Computed values

compound	symmetry	system	observed	theory	remark	result
Y2Ir4GeSi3	P-4m2	neutral boron at an interstitial site (B(i)), 30-atom cell	-	optB88-vdW	-	DOS within ~0.4 eV of E_F 0.400 states/eV per atom
CdHgTe2	P3m1	substitutional aluminum impurity at the cadmium site (AlCd) (site 3 of 3), 1 in 9	-	DFT-HSE06	-	calculated widest gap in the density of states around E_F 0.401 eV; calculated electronic gap between occupied and empty levels 0.000 eV
Zr2MnIr2NiAl2	P-4m2	-	-	DFT-r2SCAN	-	DOS within ~0.4 eV of E_F 0.517 states/eV per atom
Nb4W3Mo4	C2/m	-	-	DFT-PBEsol	-	DOS within ~0.4 eV of E_F 0.532 states/eV per atom; isotropic shear modulus μ (Hill approximation) 106.6 GPa; VRH Young's modulus 280.7 GPa; Poisson's ratio (Hill) 0.317; longitudinal wave velocity of the polycrystalline aggregate 5.700 km s⁻¹; aggregate shear-wave velocity V_S 2.950 km s⁻¹
Nb	P63/mmc	V substituting for Nb (16-fold site), 1 in 36	-	DFT-r2SCAN	-	a 5.471 Å; unit-cell parameter c 8.628 Å; mean dopant–neighbour distance over the 16 closest atoms 3.187 Å; ΔV_atom/V_atom -0.489 %
epsilon-Fe5Al8	-	substitutional scandium impurity at the iron site (ScFe) (12-fold site), 1 in 10	-	DFT-PBEsol	-	DOS within ~0.4 eV of E_F 0.632 states/eV per atom; spin polarization near the Fermi level -24.28 %; total spin moment per cell 9.171 μB; largest atomic spin magnetic moment 1.502 μB
CaZnPH(11-20) surface	P6_3mc	9.9 Å film	-	HISS	doubtful: it includes the strain energy of another functional's geometry	surface energy σ 0.8 J m-2
delta-tungsten mononitride	P-6m2	-	-	DFT-PBEsol	-	DOS within ~0.4 eV of E_F 0.511 states/eV per atom
B2 CoFe	Pm-3m	Si substituting for Fe, 1 in 16	-	SevenNet-l3i5 (machine-learned potential)	-	substitutional energy -1.8 eV
CsClF2(001) surface	Pnnm	9.7 Å film	-	DFT-HSE06	-	calculated min. direct gap 5.820 eV
Fe4Co	P-3m1	-	-	DFT-PBEsol	-	a 2.428 Å; unit-cell parameter c 19.25 Å; ρ 9.540 g/cm³; average nearest-neighbor distance ⟨d_NN⟩ 2.368 Å; shortest interatomic contact 2.343 Å
KTaO3 (potassium metatantalate)	C2/c	-	KTaO3 (perovskite, Pm-3m): formation enthalpy = -1408 kJ/mol (powder, calorimetry)	r2SCAN+D3(BJ)-ATM	doubtful: it includes the strain energy of another functional's geometry	E_form -2.8 eV/atom
FrLuSe2	R-3m	-	-	r2SCAN+rVV10	-	average electron effective mass 0.41 m₀
CaF2-type nickel disilicide	-	-	-	DFT-r2SCAN	-	DOS within ~0.4 eV of E_F 0.269 states/eV per atom
CaTi2Ir2	I4/mmm	neutral Ca vacancy, 25-atom cell, from the pure elements	-	DFT-r2SCAN	-	formation enthalpy 3.5 eV
Sr2Ni2SnGe3	Cm	-	-	SevenNet-0 (machine-learned potential)	-	E_form -0.5 eV/atom
CdTiAlGa	Pmm2	-	-	DFT-PBEsol	-	volume per atom 16 Å^3/atom
In2Al2PSb2As	Cmm2	-	-	MACE-MPA-0 (machine-learned potential)	-	volume per atom 28 Å^3/atom
spinel GeCu2O4	I4_1/amd	substitutional iridium impurity at the copper site (IrCu), 1 in 8	-	DFT-r2SCAN	doubtful	unit-cell parameter c 10.56 Å
CrAl8	I4/mmm	neutral hydrogen at an interstitial site (H(i)), 27-atom cell, Cr-rich	-	r2SCAN+rVV10	doubtful: it includes the strain energy of another functional's geometry	formation enthalpy 0.8 eV
ScNbB3(001) surface	Cmcm	10.9 Å film	-	PET-MAD-S 1.6 (machine-learned potential)	-	surface energy σ 3.4 J m-2
In2Al4P5Sb	Cm	-	-	DD-r2SCANH	-	calculated widest gap in the density of states around E_F 1.162 eV; calculated electronic gap between occupied and empty levels 1.162 eV
La4CoSb2	Cmmm	-	-	DFT-r2SCAN	-	calculated energy gap 0.0 eV
Al2PAs(11-20) surface	R-3m	9.0 Å film	-	DFT-HSE06	-	WF 4.7 eV